| Compound | Space group | Case | Functional | Result | measured |
|---|---|---|---|---|---|
| Zn2SbI | P-6m2 | external pressure of 0.5 GPa | revPBE | volume 26.7 Å³ per atom | - |
| CdNiPt2 | C2/m | -0.5% biaxial strain parallel to (010) | LDA | lattice constant a 9.012 Å; lattice constant b 2.786 Å; lattice constant c 4.692 Å; density 16.20 g/cm³; mean distance to the nearest neighbour 2.650 Å; shortest distance from Pt to its first shell of neighbours 2.626 Å | - |
| spinel V2LiO4 | - | - | CHGNet 0.3.0 (machine-learned potential) | volume 10.7 Å³ per atom | volume 10.00 Å³/atom (295 K, diffraction) |
| Zn2CaO3 | P3m1 | - | SevenNet-0 (machine-learned potential) | lowest optical phonon at the zone centre (negative if imaginary) 24.08 cm⁻¹ | - |